[HSE06] MgZn2S3 (Cmc21): calculated minimum direct band gap = 3.84 eV
[r2SCAN+U] Li₄Ni₃Sn₃Nb₂O₁₆ (Cm): calculated minimum direct band gap = 2.57 eV
[HSE06+D3] Zn₃TeSe₂ (Cc): calculated minimum direct band gap = 2.34 eV, bandgap calculated with spin–orbit coupling (SOC) = 2.15 eV, density ρ = 5.59 g/cm^3, energy relative to competing phases = 13 meV per atom
[HSE06] SrSiO3 (Pm-3m): calculated minimum direct band gap = 5.53 eV, bandgap calculated with spin–orbit coupling (SOC) = 4.84 eV, density ρ = 5.60 g/cm^3, energy relative to competing phases = 311 meV per atom; vs experimental value: SrSiO3 (hexagonal SrSiO3): density 3.65 g/cm³ (single crystal)
[r2SCAN+rVV10] K₆BaBr₈ (Fm3̄m): calculated minimum direct band gap = 5.14 eV
[HSE06] TlHgAsS₃ (Cmce): calculated minimum direct band gap = 2.47 eV
[r2SCAN] ScWB₄ (Pbam): calculated minimum direct band gap = 0.41 eV, bandgap calculated with spin–orbit coupling (SOC) = 0.14 eV
[r2SCAN] Mg₂ZnTe₃ (Cc): calculated minimum direct band gap = 2.59 eV
[HSE06] chalcopyrite copper aluminum sulfide (I4̄2d): calculated minimum direct band gap = 3.15 eV, density ρ = 3.44 g/cm^3, energy relative to competing phases = -89 meV per atom; vs experimental value: band gap 3.5 eV (optical absorption and thermoreflectance), density 3.47 g/cm³ (chalcopyrite)
[HSE06] Sr2P2O7 (Pnma): calculated minimum direct band gap = 7.04 eV, bandgap calculated with spin–orbit coupling (SOC) = 7.04 eV
[HSE06] HZO (HfZrO₄) (P2₁/c): calculated minimum direct band gap = 5.42 eV, bandgap calculated with spin–orbit coupling (SOC) = 5.41 eV, density ρ = 7.29 g/cm^3, energy relative to competing phases = 42 meV per atom
[HSE06] Mg₃Cd₂Se₅ (I4̄m2): calculated minimum direct band gap = 2.52 eV
[HSE06] Li2BeSiO4 (Pc): calculated minimum direct band gap = 8.30 eV
[HSE06] Ba₂Ga₆O₁₁ (Pnnm): calculated minimum direct band gap = 4.63 eV, bandgap calculated with spin–orbit coupling (SOC) = 4.56 eV, density ρ = 5.58 g/cm^3, energy relative to competing phases = 1 meV per atom
[HSE06] Ag₂C₆H₃O₄SBr·H₂O (P2₁/c): calculated minimum direct band gap = 3.54 eV, bandgap calculated with spin–orbit coupling (SOC) = 3.53 eV
[HSE06] yttrium oxynitrate (YO(NO₃)) (Pcca): calculated minimum direct band gap = 4.63 eV
[HSE06] Li₂Ga₂TeS₃ (C2): calculated minimum direct band gap = 3.55 eV, bandgap calculated with spin–orbit coupling (SOC) = 3.46 eV
[HSE06] PbAl₂Ge₂O₈ (P2₁/c): calculated minimum direct band gap = 5.69 eV
[HSE06] Mg₂HgSe₃ (Cc): calculated minimum direct band gap = 2.16 eV, bandgap calculated with spin–orbit coupling (SOC) = 2.05 eV
[HSE06] Na2CrF4 (P21/c): calculated minimum direct band gap = 3.81 eV, density ρ = 3.17 g/cm^3, energy relative to competing phases = 27 meV per atom
[HSE06] BaPd₂S₄ (P2₁/m): calculated minimum direct band gap = 2.00 eV, bandgap calculated with spin–orbit coupling (SOC) = 1.79 eV
[HSE06] ZnZrN2 (I41/amd): calculated minimum direct band gap = 2.55 eV, bandgap calculated with spin–orbit coupling (SOC) = 1.79 eV
[HSE06] Ba₂GaGeP (P2₁/m): calculated minimum direct band gap = 0.66 eV, bandgap calculated with spin–orbit coupling (SOC) = 0.38 eV
[HSE06] antifluorite dipotassium oxide: calculated minimum direct band gap = 3.59 eV, density ρ = 2.40 g/cm^3, energy relative to competing phases = -139 meV per atom; vs experimental value: density 2.3 g/cm³ (cubic)